Calculated properties

AlB2-type niobium diboride [#191], biaxially strained by +1% in the (11-20) plane | GGA-PBEsol | cell length a 3.116 angstrom | c-axis lattice parameter 3.320 angstrom | crystal density 6.865 g/cm3 | mean nearest-neighbour distance 2.003 angstrom | shortest Nb–neighbor distance in the first coordination shell 2.438 angstrom | distance from Nb to its farthest first-shell neighbor 2.453 angstrom [measured: unstrained NbB2 (hexagonal, P6/mmm): density 6.97 g/cm³; unstrained NbB2 (ε, hexagonal, P6/mmm): a = 3.089, c = 3.303 Å]
scheelite-type strontium molybdate [#88] | HSE06@PBE | calculated E_g 5.6 eV
AlBNP [#156] | DFT-LDA | heat of formation -0.9 eV atom⁻¹
Hf2WCN2 [P3m1] | PET-MAD-S 1.6 (machine-learned potential) | compression modulus 274 GPa
Rb2SiF6 (rubidium hexafluorosilicate) [#225] | HSE06@PBE | calculated direct band gap 9.604 eV
Na2F [#164] | r²SCAN | average volume per atom 19 Å^3/atom
Lu (lutetium) [#194], biaxially strained by +2% in the (0001) plane | r²SCAN | average volume per atom 30 Å^3/atom [measured: unstrained Lu (P63/mmc): volume 29.50 Å³/atom (diffraction)]
D022 vanadium trialuminide [#139], uniaxial [110] strain of -0.8% | GGA-PBE | average volume per atom 15 Å^3/atom
GaAs (gallium arsenide), P = 4 GPa | GFN1-xTB (tight binding) | average volume per atom 23 Å^3/atom [measured: GaAs (F-43m) at ambient pressure: volume 22.59 Å³/atom (diffraction)]
fcc Ca [Fm-3m] | r²SCAN | electrical resistivity at 300 K 6 μΩ-cm [measured: resistivity 3.43 μΩ cm (fcc, 273 K)]
Zr2CN [#123] | r²SCAN | electrical resistivity at 300 K 15 μΩ-cm
CaZn2P2 [#164], uniaxial [0001] strain of -3% | r²SCAN | CBM effective mass 0.32 m_e
hawleyite (cadmium sulfide) | WC | average volume per atom 25 Å^3/atom [measured: volume 24.81 Å³/atom (diffraction)]
LiI [Fm-3m] | TPSS | calculated direct band gap 4.690 eV [measured: band gap 6.1 eV (rock salt, mostly low-temperature values)]
tetragonal YC2 [I4/mmm], -1% uniaxial strain along [001] | GGA-PBEsol (remark: without LO-TO splitting) | highest-frequency Γ mode without LO–TO splitting 1666 1/cm
AlB2-type TiB2 [P6/mmm] | GGA-PBE | electronic density of states near the Fermi level (within about 0.2 eV) 0.127 states/eV per atom